First-principles data

Calculations on AlAuMoTi (Pmmm) with vdW-DF3-opt1 yield a density of states within about 0.2 eV of the Fermi energy of 0.654 states/eV per atom and an average v_F of 3.072 10⁵ m/s.
Calculations on cubic antiperovskite AuCa3N with r2SCAN yield a formation energy from the elements of -0.8 eV per atom.
Calculations on TaAlPb2O6 (Fm-3m) (at 6 GPa) with PBEsol yield an average volume per atom of 12 Å^3/atom.
Calculations on Ba4TeO3 (Pm-3m) with PBEsol yield a transverse sound velocity v_t of the polycrystalline aggregate of 2.305 km/s and a Debye temperature from elastic constants of 251.7 K.
Calculations on AlNaSi (P63/mmc) with r2SCAN+D3(BJ) yield an average volume per atom of 23 Å^3/atom. Measurements on AlNaSi (P4/nmm) find a volume of 21.03 Å³/atom (diffraction).
Calculations on BaInAs (P3m1) with LDA yield an average volume per atom of 31 Å^3/atom.
Calculations on Cr2Ti (Fd-3m) with HSE06 (remark: without LO-TO splitting) yield a top zone-centre optical mode of 409 cm⁻¹.
Calculations on Zn8Ni (I4/mmm) with r2SCAN+rVV10 yield an average volume per atom of 13 Å^3/atom.
Calculations on WC-type ruthenium monoboride (+3.6% biaxial strain in the (11-20) plane, other dimensions held) with PBEsol yield a density of states within about 0.2 eV of the Fermi energy of 0.294 states/eV per atom, an average v_F of 6.210 10⁵ m/s, a strain energy E_s of 61.50 meV per atom and an average in-plane stress (tensile positive) of 25.34 GPa.
With ωB97X, we obtain for magnesium tantalate (MgTa2O6) (C2/m) a calculated E_g of 11.5 eV. Experimentally, MgTa2O6 (P42/mnm) has a band gap of 4.28 eV (absorption edge in optical transmission).
With PBEsol, we obtain for Mn2MoO6 (P-31m) (remark: doubtful) a formation energy from the elements of -1.8 eV per atom.
Calculations on InCuTi4C2 (P-6m2) with MS-B86bl yield a density of states within about 0.2 eV of the Fermi energy of 0.741 states/eV per atom.
Calculations on AlCoTi (I4mm) with PBEsol yield a Debye temperature from elastic constants of 515.0 K.
With PET-OMat-S (machine-learned potential), we obtain for PdCaP (P63/mmc) a bulk elastic modulus of 77 GPa.
Calculations on Ag3Co3O4 (R-3m) with PBEsol (remark: not the ground state; doubtful) yield an average volume per atom of 14 Å^3/atom.
With HSE06, we obtain for In4NPAs2 (P-4m2) (remark: doubtful: the run may have ended in a false, metastable or unconverged electronic or spin state) a calculated E_g of 0.2 eV.